{"compound": "MnRh", "space_group": "Pm-3m", "method": "DFT (r2SCAN)", "magnetization M [μ_B/atom]": 2.07}
{"compound": "N2Se3O", "space_group": "Cc", "method": "SOGGA11", "remark": "doubtful: it includes the strain energy of another functional's geometry", "heat of formation [eV per atom]": 0.74}
{"compound": "WRu2Ga", "space_group": "P4/mmm", "method": "rSCAN", "remark": "doubtful: it includes the strain energy of another functional's geometry", "heat of formation [eV per atom]": -0.23}
{"compound": "PbCd3SSe3", "space_group": "P3m1", "method": "MS0", "electron effective mass m* [m_0]": 0.28}
{"compound": "Hf3TaCu4", "space_group": "P4/mmm", "method": "WC", "density of electronic states g(E) within roughly 0.2 eV on either side of the Fermi level [states/eV per atom]": 1.161}
{"compound": "HfPbO4", "space_group": "Cmmm", "system": "with the lattice vectors of HfSnO4", "method": "hybrid DFT (HSE06)", "computed electronic band gap [eV]": 3.28}
{"compound": "SnCdTeSe", "space_group": "P4/mmm", "method": "PET-OMat-S (machine-learned potential)", "wavenumber of the lowest-lying optical phonon at the Brillouin zone centre (negative if imaginary) [1/cm]": -62.14}
{"compound": "TiNb4", "space_group": "C2/m", "system": "+0.8% [100] uniaxial strain", "method": "PET-OMat-S (machine-learned potential)", "volume [Å³ per atom]": 18.1}
{"compound": "LuAgO2", "space_group": "P6_3/mmc", "system": "shear strain of +2.25% between the [0001] and [1-100] directions", "method": "DFT (PBEsol)", "E_strain [meV atom⁻¹]": 0.242, "shearing stress (τ) [GPa]": 0.229}
{"compound": "Pd2Au8InSn", "space_group": "P-1", "system": "ε_biax = -0.75% in the (001) plane", "method": "DFT (r2SCAN)", "first-shell Sn bond distance (max.) [Å]": 3.048, "εzz (z normal to the (001) plane) [%]": 1.155}
{"compound": "Zr5S4", "space_group": "I4/m", "system": "+1.5% biaxial strain in the (001) plane", "method": "DFT (r2SCAN)", "volume [Å³ per atom]": 20.9}
{"compound": "Zn3PrBi2", "space_group": "P-3m1", "system": "ε_biax = +3.6% in the (0001) plane", "method": "DFT (PBEsol)", "εzz (z normal to the (0001) plane) [%]": -2.460}
{"compound": "antifluorite rubidium(I) oxide", "system": "P = 1 GPa", "method": "hybrid DFT (HSE06)", "volume [Å³ per atom]": 25.0, "expt.": "Rb2O (Fm-3m) at ambient pressure: volume = 25.52 Å³/atom (diffraction)"}
{"compound": "La2CuAu3Sn4", "space_group": "P-4m2", "method": "PET-MAD-S 1.6 (machine-learned potential)", "volume [Å³ per atom]": 23.5}
{"compound": "ZnGeO3 (zinc metagermanate)", "space_group": "R32", "system": "with the lattice vectors of NiGeO3", "method": "DFT (LDA)", "computed electronic band gap [eV]": 1.80}
{"compound": "Cu2FeAlO4", "space_group": "P-3m1", "method": "PBEsol+SOC", "magnetization M [μ_B/atom]": 0.13}
{"compound": "MgTa4InC2", "space_group": "P-6m2", "method": "DFT (r2SCAN)", "density of electronic states g(E) within roughly 0.2 eV on either side of the Fermi level [states/eV per atom]": 0.389}
{"compound": "SnO", "space_group": "I4/m", "system": "+2.4% biaxial strain in the (100) plane, other dimensions held", "method": "rev-vdW-DF2", "harmonic average of the effective mass of holes over crystal directions [m_0]": 1.125, "E_strain [meV atom⁻¹]": 3.210, "average in-plane stress (tensile positive) [GPa]": 1.153}
{"compound": "YScN2", "space_group": "C2", "system": "ε_biax = +1% in the (010) plane", "method": "DFT (r2SCAN)", "volume [Å³ per atom]": 13.3}
{"compound": "C2H8BrNOGe", "space_group": "P-1", "system": "P = 4.5 GPa", "method": "rev-vdW-DF2", "computed electronic band gap [eV]": 3.64}
{"compound": "NiCuF6", "space_group": "R-3", "method": "DFT (r2SCAN)", "remark": "doubtful", "density of electronic states g(E) within roughly 0.2 eV on either side of the Fermi level [states/eV per atom]": 0.328, "spin polarization near the Fermi level [%]": -100, "highest spin magnetic moment among all atomic sites [Bohr magnetons]": 1.005}
{"compound": "V2MoCrN4", "space_group": "P-6m2", "method": "RPA@r2SCAN", "heat of formation [eV per atom]": -0.77}
{"compound": "BaSb3", "space_group": "P2_1/c", "method": "DFT (LDA)", "remark": "doubtful: the gap is so narrow that the bands may be inverted", "harmonic average of the effective mass of holes over crystal directions [m_0]": 0.410}
{"compound": "L12 Ni3Fe", "method": "PBEsol+SOC", "density of electronic states g(E) within roughly 0.2 eV on either side of the Fermi level [states/eV per atom]": 0.791, "highest spin magnetic moment among all atomic sites [Bohr magnetons]": 2.855, "largest orbital moment magnitude on any atom [Bohr magnetons]": 0.056, "expt.": "ordered moment = 2.97 μB (for Fe, neutron diffraction)"}